DFT results

r²SCAN+rVV10 predicts that Sb2Se2S (P2_1/m) has an E_f of -0.26 eV per atom.
When BaFe2O4 (Cmc21) is measured, the volume is 15.47 Å³/atom (diffraction). r²SCAN+U predicts that barium monoferrite (P2_1) has a mean atomic volume of 16.3 Å³/atom.
PBE predicts that NiPdPt (Imm2) has a largest atomic magnetic moment of 0.88 μ_B, a μ_0M of 0.42 T, an absolute DOS spin polarization at E_F of 69 % and a lowest energy among non-FM spin configurations, referenced to FM of 45 meV per magnetic atom.
r²SCAN+rVV10 gives Fr2AgTaS4 (Fddd) a volumetric mass density of 5.41 g/cm3 and a formation energy ΔE_cp relative to the most competing phases of -33 meV per atom.
r2SCAN gives TlFeO2 (R32) a largest atomic magnetic moment of 3.49 μ_B, a μ_0M of 0.00 T and a lowest energy among non-FM spin configurations, referenced to FM of -450.3 meV per magnetic atom.
spin-polarised G₀W₀@r²SCAN (with PBE+U's spin-orbit coupling added) gives ZnNi4O5 (C2/m) an exchange splitting of the conduction band edge from G0W0 on top of r2SCAN including spin-orbit coupling of 0.00 eV, an E_g (r²SCAN+G₀W₀+SOC) of 3.34 eV and a r2SCAN+G0W0+SOC separation between the conduction band edge and the lowest unoccupied d state of 0.44 eV.
r²SCAN+U gives RbMnCl4 (P2_1/c) a mean atomic volume of 28.8 Å³/atom.
r2SCAN predicts that BaCr2Te4 (P2_1/m) (remark: the magnetic order is undecided) has a largest atomic magnetic moment of 3.20 μ_B, a μ_0M of 0.30 T and a lowest energy among non-FM spin configurations, referenced to FM of 0.0 meV per magnetic atom.
an independent-particle absorption spectrum (r²SCAN+rVV10, shifted to HSE06's gap) predicts that IrPS (Pca2_1) (gap: HSE06, wavelength: 589, thickness: 500) has a computed optical absorption edge minus bandgap of 0.81 eV, a polarization-dependent absorption edge shift of 0.05 eV, an optical absorption coefficient α at 589 nm of 0.00 per μm, a theoretical maximum solar cell efficiency for a film 500 nm thick of 1.4 %, a RI at 589 nm of 3.71 and a birefringence at a wavelength of 589 nm of 0.024.
PBE predicts that BaVO3 (P63/mmc) has a largest atomic magnetic moment of 0.17 μ_B, a μ_0M of 0.03 T, an absolute DOS spin polarization at E_F of 88 % and a lowest energy among non-FM spin configurations, referenced to FM of 0.0 meV per magnetic atom.
r²SCAN+rVV10 predicts that Tl2EuF8 (I4/mmm) has a mean atomic volume of 15.0 Å³/atom.
r2SCAN predicts that Cu2Zn3F12 (R-3) has a mean atomic volume of 11.3 Å³/atom.
r²SCAN+rVV10 gives Cs2AuBi (Cmcm) a mean atomic volume of 42.4 Å³/atom.
PBE predicts that LiMgAlAs2 (P3m1) has a mean atomic volume of 19.7 Å³/atom.
PBE predicts that Sm2MgPdO6 (P2_1/c) (remark: 4f moments left out) has a magnetization M of 0.00 μB per atom.
In the lab, KVF3 (Pm-3m) shows a volume of 14.10 Å³/atom (diffraction). r2SCAN predicts that KVF3 (P63/mmc) has a mean atomic volume of 15.1 Å³/atom.
PBE gives Na4SiSe2S2 (P2_12_12) a volumetric mass density of 2.50 g/cm3, a formation energy ΔE_cp relative to the most competing phases of 5 meV per atom and a cohesive energy of the solid of 3.27 eV per atom.
Measurements on KEuS2 (R-3m) find a volume of 26.45 Å³/atom (302 K, diffraction). r²SCAN+rVV10 gives KEuS2 (R-3m) a mean atomic volume of 26.9 Å³/atom.
Experimentally, WC (P-6m2) has a formation enthalpy of -37.7 kJ/mol (298 K). PBE predicts that cubic tungsten carbide (nonmagnetic calculation) has an E_f of 0.30 eV per atom.
r²SCAN+rVV10, from the elastic constants predicts that KInTe2 (I4/mcm) has a polycrystalline longitudinal sound velocity of 2.84 km/s, a S-wave velocity V_S of the polycrystalline aggregate of 1.67 km/s and a Debye temperature (T_D) derived from the elastic tensor of 169 K.
r2SCAN predicts that LiMo3Se3 (Pmna) has a volumetric mass density of 5.72 g/cm3, a formation energy ΔE_cp relative to the most competing phases of 8 meV per atom and a cohesive energy of the solid of 4.45 eV per atom.
r²SCAN+rVV10 predicts that CaCdSn (Pnma) has a mean atomic volume of 26.2 Å³/atom.
PBE predicts that ErIrSn (P-62m) has an incompressibility of 122 GPa.
the Bethe-Salpeter equation (on r²SCAN's bands) predicts that cubic double perovskite barium zinc tungstate (gap: HSE06) has a lowest singlet exciton binding energy from the Bethe–Salpeter equation of 1.036 eV, a splitting between the lowest singlet and the lowest bright exciton of 390 meV, a total oscillator strength f_tot of the first bright exciton of 2.05 per nm³, a first bright exciton's oscillator strength in its most strongly absorbed polarisation of 2.0 per nm³ and a singlet–triplet exchange splitting of the lowest exciton of 369.1 meV.
r²SCAN+U gives Mn2V4O13 (C2/m) an E_f of -2.13 eV per atom.
r2SCAN predicts that MgPtGe (F-43m) has an E_f of -0.61 eV per atom.
r2SCAN gives Ta3Mo2N2 (I4/mmm) a magnetization M of 0.00 μB per atom.
r2SCAN predicts that K3Au5In (Imma) has a computed bandgap energy of 0.00 eV.
r2SCAN predicts that Mn2NiGe (P4/mmm) has a magnetization M of 0.00 μB per atom.
r²SCAN, harmonic gives Rb2GaAlF6 (Fm-3m) a minimum optical phonon frequency at q = 0 (r2SCAN, imaginary given as negative) of 40 cm-1, a highest q = 0 phonon frequency from the analytic part of the r2SCAN dynamical matrix of 542 cm-1, a lowest r2SCAN vibrational frequency among modes that double the unit cell (negative for an imaginary mode) of -29 cm-1, a r2SCAN most negative phonon frequency (0 if no imaginary modes) of -38 cm-1 and an upper limit of the r2SCAN phonon spectrum of 633 cm-1.
r2SCAN gives TiCrB (P-62m) a volumetric mass density of 5.51 g/cm3, a formation energy ΔE_cp relative to the most competing phases of 157 meV per atom, a cohesive energy of the solid of 5.23 eV per atom and a N(E_F) of 0.57 per eV per atom.
PBE predicts that Nb5AuGaB (Fmmm) has a mean atomic volume of 16.3 Å³/atom.